Computed values

[G₀W₀@r²SCAN, with the vacuum from r²SCAN] palmierite-type Nb2Ba3O8(10-11) in R-3m, No. 166 (remark: about 1.4 eV more on a face of like energy; the crystal distorts in a learned potential): E_vac − E_CBM (G_0W_0) = -0.42 eV, G0W0 ionization potential of the most stable surface = 6.29 eV
[a Pourbaix diagram (r²SCAN, with tabulated energies of ions and oxides)] Ga36PN35 in P3m1, pH: 7: ΔG_pbx (pH 7, 1.23 V) = 2.56 eV/atom, mole fraction of constituent elements other than O and H leached or evolved as gas at 1.23 V, pH 7 = 50 %, volume ratio of oxygen-containing solid products to the parent phase at pH 7 and 1.23 V = 1.1
[DFT-r2SCAN] Zr5Bi in Cmmm: net spin moment = 0.06 μ_B/atom
[r²SCAN, against HSE06's band edges] TiGeO4 in Cmmm, Cr on Ti's site: donor level below the CBM = 2.04 eV, defect acceptor level above the valence band edge = 1.61 eV, depth of the deepest CTL from the closest band edge = 1.29 eV
[the study of doping limits (r²SCAN, against HSE06's band edges)] BiTaO4 in Pnna: E_CBM − E_pin for n-type doping = 0.95 eV, p-type Fermi level limit above Ev = 1.23 eV
[r²SCAN+rVV10] Rb2CaCl4 in I4/mmm: modulus of rigidity = 10 GPa, modulus of elasticity = 26 GPa
[an optimally tuned hybrid (PBE-based)] cubic HfBiSrKO6 in F-43m, No. 216: optimally tuned short-range exact-exchange fraction = 23.9 %, WF spread Ω for the orbital used to tune the hybrid = 1.08 Å²
[optB86b-vdW] BiSbTeSe2 in R3m: density = 6.86 g cm⁻³, energy relative to the most stable decomposition products = -3 meV atom⁻¹